First-principles data

crystal	space group	case	experiment	method	remark	result
InGa<sub>3</sub>O<sub>6</sub>	No. 148	-	In0.5Ga1.5O3 (alloy, monoclinic beta-Ga2O3 type (dominant), C2/m): band gap 4.55 eV (film)	ωB97X	-	theoretical smallest direct gap 9.016 eV
AgZnInSe<sub>3</sub>	No. 8	at the lattice parameters of AgCdInSe<sub>3</sub>	-	optB86b-vdW	-	theoretical energy band gap 0.00 eV
YCuOSe	No. 129	10 GPa	-	LDA	-	static dielectric constant κ 15.3
Hf<sub>2</sub>NbTe<sub>2</sub>	No. 139	-	-	LDA	-	cell volume per atom 22.6 A^3/atom
LaNiSi<sub>2</sub>	No. 166	at the lattice parameters of SrNiSi<sub>2</sub>	-	HSE06	-	DOS within ~0.2 eV of E<sub>F</sub> 0.322 states/eV per atom; Fermi-surface average of v<sub>F</sub> 6.954 10⁵ m/s
stannite-type CuMn<sub>2</sub>InSe<sub>4</sub>	-	-2.25% (001) biaxial strain, out-of-plane dimension fixed	-	r2SCAN+rVV10	-	theoretical smallest direct gap 1.354 eV
VRuCo2	P4/mmm	-	-	r²SCAN	-	wavenumber of the lowest-lying optical phonon at the Brillouin zone centre (negative if imaginary) 180.1 cm-1
Zn<sub>5</sub>CdTe<sub>5</sub>Se	No. 8	-	-	HSE06	-	ρ 5.514 g cm⁻³; average distance from each atom to its closest neighbor 2.618 Å; length of lattice vector a 21.55 Å; length of lattice vector b 4.335 Å; length of lattice vector c 7.506 Å; angle between the a and c axes of the conventional cell 96.63 °
Ti3Au	P4/mmm	-	-	GGA-PBEsol	without LO-TO splitting	top zone-centre optical mode 282 cm-1
GaAl<sub>2</sub>P<sub>3</sub>	No. 71	-	-	LDA	-	formation energy per atom -0.28 eV/atom
TiVGe	P4/nmm	-	-	TPSS	-	DOS within ~0.2 eV of E<sub>F</sub> 0.552 states/eV per atom
In<sub>2</sub>SbSe	No. 123	-	-	WC	-	wavenumber of the lowest-lying optical phonon at the Brillouin zone centre (negative if imaginary) 15.89 cm-1
ZnSnP2	P-4m2	-	ZnSnP2 (chalcopyrite, I-42d): band gap 1.45 eV	LDA	-	theoretical energy band gap 0.40 eV
orthorhombic SrCuO<sub>2</sub>	-	[010]–[001] shear strain: +1.2%	-	vdW-DF-cx	-	DOS within ~0.2 eV of E<sub>F</sub> 0.174 states/eV per atom; E<sub>strain</sub> 0.478 meV atom⁻¹; shearing stress (τ) 0.900 GPa
IrPS	P213	-	-	r2SCAN+D3(BJ)	-	wavenumber of the lowest-lying optical phonon at the Brillouin zone centre (negative if imaginary) 141.4 cm-1; ε<sub>∞</sub> (isotropic average) 12.93; directionally averaged long-wavelength refractive index 3.596; extraordinary minus ordinary refractive index 0.000
sodium oxide	No. 136	-	Na2O (Fm-3m): volume 14.25 Å³/atom (diffraction)	PET-OMAD-S (machine-learned potential)	-	cell volume per atom 16.6 A^3/atom
Ba<sub>2</sub>InO<sub>3</sub>F	No. 129	+1% equibiaxial strain in (001)	-	WC	-	cell volume per atom 17.4 A^3/atom
FrKI2	R-3m	-	-	AM05	-	theoretical smallest direct gap 3.677 eV
MoTi<sub>3</sub>C<sub>4</sub>	No. 139	-	-	GGA-PBEsol	-	DOS within ~0.2 eV of E<sub>F</sub> 0.297 states/eV per atom; VRH shear modulus G 216.9 GPa; Hill Young's modulus E<sub>H</sub> 523.3 GPa; c<sub>11</sub> 647.6 GPa; c<sub>12</sub> 127.5 GPa; c<sub>13</sub> 122.1 GPa
W<sub>3</sub>Se<sub>4</sub>Te<sub>2</sub>	No. 164	-	-	rVV10	without LO-TO splitting	top zone-centre optical mode 249 cm-1
Cd2HgZnS4	R3m	-	-	evGW0@r2SCAN	-	theoretical energy band gap 1.56 eV
Sc<sub>2</sub>TiAlC	No. 123	-	-	r2SCAN+SOC	-	formation energy per atom -0.69 eV/atom
NbWC	No. 129	-	-	PET-MAD-S 1.6 (machine-learned potential)	-	VRH shear modulus G 132.6 GPa; Hill Young's modulus E<sub>H</sub> 342.9 GPa; c<sub>11</sub> 412.2 GPa; c<sub>12</sub> 208.1 GPa; c<sub>13</sub> 183.8 GPa; c<sub>33</sub> 512.8 GPa
As<sub>2</sub>SnSe<sub>5</sub>	No. 1	-	-	PET-OMAD-S+D3(BJ) (machine-learned potential)	-	wavenumber of the lowest-lying optical phonon at the Brillouin zone centre (negative if imaginary) 48.24 cm-1
Ta5Al	Cmmm	-	-	r2SCAN+rVV10	-	cell volume per atom 17.5 A^3/atom
Cs2PbBrI3	Immm	+1.6% biaxial strain in the (001) plane, other dimensions held	-	r²SCAN	-	ε<sub>∞</sub> (isotropic average) 3.622; directionally averaged long-wavelength refractive index 1.903
ZrCu<sub>2</sub>Ni<sub>2</sub>Ga	No. 44	+1% (001) biaxial strain, out-of-plane dimension fixed	-	GGA-PBEsol	-	wavenumber of the lowest-lying optical phonon at the Brillouin zone centre (negative if imaginary) 65.10 cm-1
LaPdMnGe<sub>2</sub>	No. 119	+1% equibiaxial strain in (110)	-	SevenNet-0 (machine-learned potential)	-	wavenumber of the lowest-lying optical phonon at the Brillouin zone centre (negative if imaginary) 58.96 cm-1
Ru<sub>3</sub>CuSi<sub>2</sub>	No. 123	-	-	GGA-PBEsol	-	wavenumber of the lowest-lying optical phonon at the Brillouin zone centre (negative if imaginary) 68.73 cm-1
LaPd<sub>2</sub>As<sub>2</sub>	No. 69	-	-	r²SCAN	-	DOS within ~0.4 eV of E<sub>F</sub> 0.325 states/eV per atom; largest normal-mode wavenumber at the simulation cell's Brillouin-zone center 232.1 cm-1
BiSO	No. 139	-	-	r²SCAN	-	length of lattice vector a 3.929 Å; length of lattice vector c 14.69 Å; ρ 7.528 g cm⁻³; average distance from each atom to its closest neighbor 2.249 Å; avg. distance from Bi to its 4 NNs 2.339 Å
BaMgAu2Ga2	P-3m1	-	-	r²SCAN	-	DOS within ~0.2 eV of E<sub>F</sub> 0.404 states/eV per atom; ħω_p (directional average) 5.022 eV; intraband plasma frequency ω<sub>p</sub> (E ∥ ab) 6.113 eV; (ρλ)_avg over directions 16.56 10⁻¹⁶ Ω m²; in-plane ρ<sub>0</sub> × λ (⊥ c) 11.25 10⁻¹⁶ Ω m²